hybrid DFT (HSE06) predicts that tetragonal LiSrBi (space group P4/nmm, no. 129) has a cell volume per atom of 29.3 A^3/atom. r2SCAN+D4 predicts that monoclinic MgHgZn2S4 (space group Cm, no. 8) has a cell volume per atom of 21.6 A^3/atom. DFT (PBEsol) predicts that orthorhombic Zn2AlNO2 (space group Cmc21, no. 36) has a cell volume per atom of 11.3 A^3/atom. DFT (PBEsol) gives monoclinic InAl2C (space group C2/m, no. 12) a cell volume per atom of 15.8 A^3/atom. PBE0 predicts that tetragonal MgBePb2As4 (space group I-4, no. 82) has a cell volume per atom of 25.8 A^3/atom. SevenNet-0 (machine-learned potential) gives CuAgBiO4 (space group P-1) a cell volume per atom of 12.8 A^3/atom. CHGNet 0.3.0 (machine-learned potential) gives HgCd2 (space group I4/mmm) a cell volume per atom of 24.0 A^3/atom. PET-MAD-S 1.6 (machine-learned potential) predicts that HfTi3Ga2Si4 (space group Cm) has a cell volume per atom of 15.6 A^3/atom. DFT (r2SCAN) predicts that monoclinic Pd7Sn4Pb4 (space group Pm, no. 6) has a cell volume per atom of 21.3 A^3/atom. DFT (r2SCAN) predicts that tetragonal Ag3SiTe4 (space group I-42m, no. 121) has a cell volume per atom of 30.5 A^3/atom. PET-OMAD-S (machine-learned potential) predicts that monoclinic Cd2Hg2Zn4SeS7 (space group Pm, no. 6) has a cell volume per atom of 22.4 A^3/atom. DFT (PBEsol) gives arsenopyrite-type rhodium diantimonide a cell volume per atom of 21.6 A^3/atom. Measurements on it find a volume of 21.58 Å³/atom (diffraction).